| Compound | Symmetry | System | Theory | Remark | Cell volume per atom [Å³ per atom] | expt. |
|---|---|---|---|---|---|---|
| tetragonal Zr2W3N5 | I4/mmm | - | PET-OMat-S (machine-learned potential) | - | 11.1 | - |
| wurtzite indium arsenide | P6_3mc | +1% biaxial strain in the (11-20) plane | DFT-LDA | - | 28.0 | unstrained InAs (F-43m): volume = 27.79 Å³/atom (diffraction) |
| monoclinic Ta3VO10 | Pm | at 6 GPa | WC | - | 12.4 | - |
| orthorhombic MnCoPtNi | Pmmm | - | GGA-PBEsol | - | 11.9 | - |
| CdBe4S5 | R3m | - | r2SCAN meta-GGA | - | 16.4 | - |
| rhombohedral Fe4Ni | R-3m | - | MEAM (force field) | - | 11.7 | - |
| orthorhombic HfTiSi4 | Amm2 | -1% uniaxial strain along [100] | GGA-PBEsol | - | 14.9 | - |
| rhombohedral ZnAuGaO4 | R3m | - | GGA-PBEsol | - | 11.7 | - |
| monoclinic hafnium titanate | C2 | - | optB88-vdW | - | 13.0 | - |
| Ga4Al3As7 | R3m | - | PET-MAD-S 1.6 (machine-learned potential) | - | 22.9 | - |
| monoclinic ZrWSi4 | P2 | - | MACE-MPA-0 (machine-learned potential) | - | 14.9 | - |
| cubic IrPt | Pm-3m | - | r2SCAN meta-GGA | - | 15.1 | - |
| orthorhombic Sr2ZrPbO6 | Amm2 | - | r2SCAN meta-GGA | - | 14.8 | - |
| trigonal calcium magnesium nitride | P-3m1 | - | GGA-PBE | - | 13.4 | - |
| CaCu5-type SrCu5 | P6/mmm | - | PET-OMat-S (machine-learned potential) | - | 16.1 | volume = 16.21 Å³/atom (diffraction) |
| cubic Cs2YAgF6 | Fm-3m | +3% biaxial strain in the (110) plane | GGA-PBE | - | 21.2 | - |
| orthorhombic InAl4As4Sb | Imm2 | -1.2% uniaxial strain along [100] | DFT-LDA | - | 24.5 | - |
| trigonal Zn3S2Se | P3m1 | -3% biaxial strain in the (0001) plane | GGA-PBEsol | - | 19.4 | - |
| rhombohedral SnSi3 | R3m | +1.5% biaxial strain in the (0001) plane | GGA-PBEsol | - | 23.9 | - |
| Cu2ZnSnSe4 | I-42m | - | GGA-PBEsol | - | 22.7 | volume = 22.93 Å³/atom (diffraction) |
| cubic Co3AlB | Pm-3m | - | DFT-LDA | doubtful | 10.1 | - |
| NaGdGa6 | P4/mmm | -3% biaxial strain in the (110) plane | GGA-PBE | - | 19.1 | - |
| MgTe3 | P-421m | -1% biaxial strain in the (001) plane | GGA-PBEsol | - | 32.4 | - |
| rhombohedral NaLiNb2O6 | R3 | at 8 GPa | GGA-PBEsol | - | 10.7 | - |